formula & symmetry & system & functional & remark & result & lab value \\
\hline
intermetallic CuInSn$_2$ & No. 123 & substitutional gallium impurity at the indium site (Ga$_{\mathrm{In}}$), Ga doping level: 25% & OFR2 & doubtful: the k-mesh, or the interpolation on it, may be too coarse & density of states within about 0.4 eV of the Fermi level 0.414 states/eV per atom & - \\
sodium iron phosphide (NaFeP) & No. 129 & (101) facet, t$_{film}$ = 16.4 Å & PBEsol & - & theoretical band gap 0.00 eV & - \\
intermetallic W$_2$Ru$_3$Ir$_3$ & No. 187 & neutral tungsten on the ruthenium site (W$_{\mathrm{Ru}}$), 24 atoms per supercell, pure elements as reference & PBEsol & - & defect formation energy 0.75 eV & - \\
tungsten molybdenum oxide (WMo$_2$O$_6$) & No. 136 & (100) facet, t$_{film}$ = 9.8 Å & GAM & doubtful: it includes the strain energy of another functional's geometry & surface energy 1.03 J/m² & - \\
K$_2$MoO$_3$S & No. 12 & neutral molybdenum interstitial (Mo$_{\mathrm{i}}$), 28 atoms per supercell, pure elements as reference & r2SCAN+D3(BJ)-ATM & - & defect formation energy 4.10 eV & - \\
cerium oxide (CeO$_2$) & - & (111) thin film, around 9 angstroms thick, outermost oxygen swapped out for selenium & MS0 & - & electron affinity 6.41 eV & - \\
trirutile MgTa$_2$O$_6$ & - & substitutional calcium impurity at the tantalum site (Ca$_{\mathrm{Ta}}$), on 1 of 8 sublattice sites & HSE06 & - & theoretical widest gap near the Fermi level 2.731 eV; theoretical gap between filled and empty levels 0.000 eV; net spin moment of the cell 2.999 μB; largest spin moment on one atom 0.637 μB & undoped MgTa2O6 (P42/mnm): band gap = 4.28 eV (absorption edge in optical transmission) \\
BaAlSnH & - & (11-20) film, about 11 Å thick (on the ordered crystal's own axes), with Cl for the outermost H & PBEsol & - & ionization potential 4.15 eV & - \\
copper zirconium antimonide (CuZr$_2$Sb$_3$) & No. 115 & - & PBEsol & - & density of states within about 0.4 eV of the Fermi level 0.564 states/eV per atom & - \\
cesium thallium antimonide (Cs$_2$TlSb) & No. 44 & - & r2SCAN & - & lattice constant a 4.656 Å; lattice constant b 6.361 Å; lattice constant c 12.39 Å & - \\
BiSF & No. 62 & neutral interstitial hydrogen (H$_{\mathrm{i}}$), supercell size: 24 atoms & HSE06+D3(BJ) & - & theoretical widest gap near the Fermi level 2.477 eV; theoretical gap between filled and empty levels 0.000 eV & - \\
HgZn2Se3 & Cc & - & PBEsol & - & energy of formation -0.51 eV per atom & - \\
AgBi$_2$O$_3$F & No. 11 & neutral missing bismuth atom (v$_{\mathrm{Bi}}$) (next to 5 O), 28 atoms per supercell, pure elements as reference & AM05 & doubtful: it includes the strain energy of another functional's geometry & defect formation energy 5.60 eV & - \\
intermetallic Rh$_5$In$_7$ & No. 107 & neutral missing indium atom (v$_{\mathrm{In}}$) (site 2 of 3), supercell size: 36 atoms & r2SCAN & - & density of states within about 0.4 eV of the Fermi level 0.564 states/eV per atom & - \\
intermetallic LaScNi$_2$Sn$_2$ & No. 164 & - & PBEsol+DMFT & - & theoretical band gap 0.00 eV & - \\
intermetallic FePt$_2$Ni$_6$ (100) surface & No. 12 & t$_{film}$ = 7.7 Å & r2SCAN & - & surface energy 2.36 J/m² & - \\
Sn$_3$S$_4$Se$_2$ & No. 146 & 2D form, number of layers: 3 & HISS & - & theoretical smallest direct gap 2.252 eV; hole mass (harmonic mean over directions) 0.505 m_e & - \\
tetragonal LiYF$_4$ (001) surface & - & t$_{film}$ = 5.3 Å & PBEsol & - & electron affinity 1.80 eV & - \\
ordered YNi$_2$Ge$_{1.5}$Si$_{0.5}$ & No. 115 & neutral missing nickel atom (v$_{\mathrm{Ni}}$) (site 1 of 3), 30 atoms per supercell, pure elements as reference & SevenNet-l3i5 (machine-learned potential) & - & defect formation energy 0.92 eV & - \\
yttrium carbide (Y$_3$C$_2$) & No. 166 & (11$\bar{2}$0) facet, t$_{film}$ = 9.0 Å & HSE06 & - & theoretical band gap 0.00 eV & - \\
intermetallic CaMgAg$_5$ & No. 119 & - & PBEsol & - & elastic constant C44 19.64 GPa; Poisson's ratio (Hill average) 0.349; longitudinal speed of sound in a polycrystal 3.865 km/s; transverse speed of sound in a polycrystal 1.862 km/s; elastic Debye temperature 232.8 K & - \\
ordered Mg$_{0.5}$Cd$_{0.5}$Te$_{0.25}$S$_{0.75}$ & No. 8 & - & PBEsol & - & shear modulus (Hill average) 16.03 GPa; Young's modulus (Hill average) 43.65 GPa; highest zone-centre vibration of the computed cell 360.6 cm⁻¹; energy of mixing from MgCdTe2 and MgCdS2 in the Cm structure 47.63 meV/atom; Poisson's ratio (Hill average) 0.361; longitudinal speed of sound in a polycrystal 4.309 km/s & - \\
Mg2In4Ga & P1 & Zn substituting for In (site 8 of 8), 1 in 16 & r2SCAN & - & density of states within about 0.4 eV of the Fermi level 0.384 states/eV per atom & - \\
ordered In$_{0.25}$Ga$_{0.25}$Al$_{0.5}$P & No. 25 & neutral indium on the aluminum site (In$_{\mathrm{Al}}$), supercell size: 64 atoms & HSE06 & - & theoretical widest gap near the Fermi level 2.199 eV; theoretical gap between filled and empty levels 2.199 eV & - \\